First-principles data

[r2SCAN] tetragonal Mo2VW in P4/mmm: mean atomic volume = 15.1 Å³ per atom
[r2SCAN] trigonal Ga2HfRu3 in P-3m1: mean atomic volume = 14.6 Å³ per atom
[r2SCAN+U] triclinic CuLi2O8W2 in P-1: mean atomic volume = 10.7 Å³ per atom; vs measured: volume = 10.64 Å³/atom (diffraction)
[r2SCAN] tetragonal GeLa5Si2 in I4/mcm: mean atomic volume = 28.5 Å³ per atom